Compound, Space group, Case, Theory, Result, lab value
ScTiN2, "R-3m, No. 166", -, r2SCAN+DMFT at 600 K, "magnetic ions' share of the states at the poorer edge of the gap by DMFT, taken as 0 if there is no gap or a wide band sets it 0.00 %", -
Sr3SnCl8, "I4/mmm, No. 139", -, r2SCAN+rVV10, shear modulus 15 GPa; Young's modulus 39 GPa, -
Pr3NiSi3, "Imm2, No. 44", -, r2SCAN, density 5.90 g/cm³; energy above competing phases 21 meV/atom; states at Fermi level 0.60 per eV per atom, -
Na2Mn3O7, P-1, -, r2SCAN, formation energy -2.06 eV/atom, -
Li2MgZnN2, "R3m, No. 160", -, r2SCAN, density 3.69 g/cm³; energy above competing phases -3 meV/atom; cohesive energy 3.24 eV/atom, -
W2N3, "Cm, No. 8", -, r2SCAN, shear modulus 197 GPa; Young's modulus 481 GPa, -
CrVO3, "R-3, No. 148", along: 0 0 1, r2SCAN+U, ideal tensile strength along c 49.0 GPa; tensile strain at the peak stress 18 %, -
V2GaSn2, Cmce, -, r2SCAN, formation energy -0.14 eV/atom, -
rutile RhO2, -, -, r2SCAN, bulk modulus 256 GPa, -
Mg2VO4, I41/amd, -, r2SCAN+U, density 3.76 g/cm³; energy above competing phases 43 meV/atom, "Mg2VO4 (spinel, Fd-3m): density = 3.66 g/cm³ (X-ray density)"
Ba3P14, "P21/c, No. 14", -, r2SCAN+rVV10, formation energy -0.62 eV/atom, -
Sr3Al2O6, I4/mmm, -, r2SCAN+rVV10, formation energy -3.24 eV/atom, Sr3Al2O6 (Pa-3): formation enthalpy = -844.79 kcal/mol (298 K)
Hf6InN, "R-3, No. 148", (0001) surface, r2SCAN, surface energy 1.76 J/m2, -
Ti5Ga3, "P63/mcm, No. 193", spin-paired calculation, r2SCAN, volume 16.4 Å³/atom, Ti5Ga3 (P63/mcm): volume = 16.55 Å³/atom (diffraction)
Fe8Co2Ga, C2/m, (50-1) surface, r2SCAN, surface energy 2.47 J/m2, -
cubic CaTiO3, "Pm-3m, No. 221", -, "HSE06, on r2SCAN's cells", HSE06 gap's slope with pressure 12.1 meV per GPa; HSE06 gap's slope with the logarithm of the volume -2.35 eV, -
RbCO2F, "Pnma, No. 62", -, HSE06, theoretical band gap 7.12 eV, -
NaAg4F5, "I4/m, No. 87", (112) surface, r2SCAN+rVV10, surface energy 0.67 J/m2, -
Ni3VTe4, "P-43m, No. 215", -, r2SCAN, volume 23.3 Å³/atom, -
Zr3N4, Pnma, -, HSE06, theoretical least direct gap 2.02 eV; density 6.38 g/cm³; energy above competing phases -17 meV/atom, "Zr3N4 (cubic (c-Zr3N4), I-43d): density = 7.15 g/cm³; Zr3N4 (cubic Th3P4 type, I-43d): band gap = 1.6 eV (direct; spectroscopy combined with theory, soft X-ray spectroscopy)"
Na3Ni2O5, "P-1, No. 2", -, r2SCAN+U, density 4.47 g/cm³; energy above competing phases 23 meV/atom, -
Zn2Sn2AsP3, "C2, No. 5", -, r2SCAN, magnetic moment 0.00 μB/atom, -
Ba2PI, "R-3m, No. 166", -, r2SCAN, shear modulus 16 GPa; Young's modulus 39 GPa, -
Li4BaSb2, R-3m, -, HSE06, theoretical band gap 1.02 eV, -